Simulation summary

At the r2SCAN+U level, NbVO4 in I4_1md, tetragonal shows a calculated minimum direct band gap of 1.16 eV and a bandgap calculated with spin–orbit coupling (SOC) of 1.10 eV.

According to r2SCAN meta-GGA, NaLi4F5 in C2/m, monoclinic has a mean atomic volume of 8.8 Å³/atom.

At the r2SCAN meta-GGA level, AgCl in P6_3/mmc, hexagonal shows a mean atomic volume of 25.3 Å³/atom. Measurements on AgCl (Fm-3m) find a volume of 21.33 Å³/atom (diffraction).

At the r2SCAN meta-GGA level, Cu2SCl in P-3m1 shows a mean atomic volume of 18.6 Å³/atom.

According to an index that was given by hand, Cu2AlTe2I in I-4m2, tetragonal (gap: HSE06, wavelength: 248, period: 100, width: 30, height: 150) (remark: with an index that was given by hand) has a polarization extinction ratio (PER) of the wire grid at 248 nm of 59.7 dB, a wire-grid polarizer transmittance at 248 nm of 41 %, an optical constant n of the film at a wavelength of 248 nm of 2.77 and an optical constant k of the film at 248 nm of 1.63.

According to r2SCAN meta-GGA, NaBi2Sb3O11 in Pn-3 has a total magnetic moment per atom of 0.00 Bohr magnetons per atom.

According to a photodiode's simulation (drift-diffusion, with HSE06's gap and AMSET on r2SCAN's bands), NdGaO3 in Pnma, orthorhombic (wavelength: 193, thickness: 2000, diameter: 80, bias: 5, gap: HSE06, bands: semilocal) has a photodiode 3 dB bandwidth of 4.88 GHz, a QE at 193 nm of 100 %, a η × f_3dB of 4.88 GHz and a saturation photocurrent density of 886.0 A/cm².

At the r2SCAN, harmonic level, TaNiGa in F-43m, cubic (element: Ni) shows a min. optical phonon freq. at Γ (DFT-r2SCAN, neg. if imag.) of 203 1/cm, an ω_max(Γ) (r2SCAN, no LO-TO splitting) of 274 1/cm, a lowest cell-doubling phonon frequency (r2SCAN, negative if imaginary) of 113 1/cm, a r2SCAN most negative phonon frequency (0 if no imaginary modes) of 0 1/cm, a maximum phonon frequency (r2SCAN) of 305 1/cm and a phonon DOS centroid (r2SCAN) of 196 1/cm.

According to r2SCAN meta-GGA, Ge9Si in Imm2, orthorhombic (temperature: 300) has a highest principal lattice thermal conductivity (LTC) at 300 K from an r2SCAN phonon BTE calculation of 49.54 W/(m K), an average lattice thermal conductivity κL at 300 K without isotope scattering (Boltzmann transport equation, r2SCAN) of 46.89 W/(m K), a four-phonon scattering rate of heat-carrying phonons normalized to their total rate at 300 K (Boltzmann equation, r2SCAN functional) of 7.3 %, a thermal-conductivity-weighted median phonon mean free path at 300 K from r2SCAN BTE calculations of 450.4 nm, an a-axis lattice thermal conductivity at 300 K (r2SCAN, phonon BTE) of 49.54 W/(m K) and a BTE-calculated b-direction phonon thermal conductivity κph at 300 K in r2SCAN of 34.38 W/(m K).

At the r2SCAN meta-GGA level, Ca3Ta2O8 in I4_1/a, tetragonal shows a total magnetic moment per atom of 0.00 Bohr magnetons per atom.

According to r2SCAN meta-GGA, Hf6O2N in P-31m, trigonal has a total magnetic moment per atom of 0.00 Bohr magnetons per atom.

At the r2SCAN meta-GGA level, ScTaO4(110) surface in P-42_1m, tetragonal shows a surface energy of 0.96 J/m^2.

According to r2SCAN meta-GGA, BeSnP2 in P-4m2 has an electronic contribution to the dielectric constant from r2SCAN of 9.87.

According to r2SCAN+rVV10, CaYBiTe2 in P4/nmm has a shear modulus of 31 GPa and a tensile modulus of 77 GPa.

According to r2SCAN+rVV10, Be3N2 in R3m has a mean atomic volume of 6.8 Å³/atom. When Be3N2 (Ia-3) is measured, the volume is 6.75 Å³/atom (diffraction).

According to DFT (PBEsol), Ac2MgIn(321) surface in Fm-3m, cubic has a surface energy of 0.83 J/m^2.